Computed values

[DFT-PBEsol] YTiGe [P4/nmm], +1.2% biaxial strain in the (001) plane: volume = 20.7 Å³ per atom; vs experiment: unstrained YTiGe (P4/nmm): volume 20.85 Å³/atom (diffraction)